Q: What does DFT-LDA give for MgPdSn (space group F4̄3m)?
A: The calculated Eg is 0.00 eV.

Task: estimate the r²SCAN result for NbVW (space group I4mm) (keeping the VCrW lattice).
Answer: calculated Eg 0.00 eV

As measured, unstrained CrCo2Al (L2_1, Fm-3m) has a band gap of 0 eV (metallic, no gap).
Q: What does HSE give for CrCo2Al (space group Fm-3m) (+2% biaxial strain in the (001) plane) (remark: doubtful: the cell isn't fully relaxed)?
A: The calculated Eg is 0.00 eV.

As measured, Cu2MgSnS4 (I-4) has a band gap of 1.55 eV (film, optical absorption).
Q: What does r²SCAN give for Cu2MgSnS4 (space group I-4)?
A: The calculated Eg is 0.65 eV.

Q: What does B3PW91 give for CdPSeTl (space group R3m) (keeping the CdInPSe lattice)?
A: The calculated Eg is 0.71 eV.

Q: What does HSEsol give for Sc2ZrCo3 (space group P4/mmm)?
A: The calculated Eg is 0.00 eV.

Task: estimate the GGA-PBEsol result for In4N3As (space group P3m1) (-3.6% uniaxial strain along [0001]).
Answer: calculated Eg 0.00 eV

Task: estimate the DFT-LDA result for AlRh₃ (space group Pm3̄m) (keeping the Rh₃Ga lattice).
Answer: calculated Eg 0.00 eV

Task: estimate the HSE12 result for CaFe₂Si₂ (space group I4/mmm) (ε_[100] = -2%, uniaxial).
Answer: calculated Eg 0.00 eV

Q: What does HSEsol give for BaSr2ZrAl2O9 (space group P-3m1)?
A: The calculated Eg is 0.00 eV.

Q: What does GGA-PBEsol give for AgCu₂SbTe₄ (space group C2/m)?
A: The calculated Eg is 0.00 eV.

Q: What does r²SCAN give for Fe₃Mn₂ (space group C2/m)?
A: The calculated Eg is 0.00 eV.

Q: What does MS-PBEl give for HgSeSnTe (space group P3m1)?
A: The calculated Eg is 0.00 eV.

Experimentally, SnTe (Fm-3m) has a band gap of 0.18 eV (NaCl type, at L).
Q: What does SG4 give for cubic SnTe?
A: The calculated Eg is 0.00 eV.

Q: What does HSE give for GaNi₄Ti (space group Cmmm) (keeping the ScNi₄Ga lattice)?
A: The calculated Eg is 0.00 eV.

Q: What does TM give for GePb₂Sn (space group R3̄m)?
A: The calculated Eg is 0.00 eV.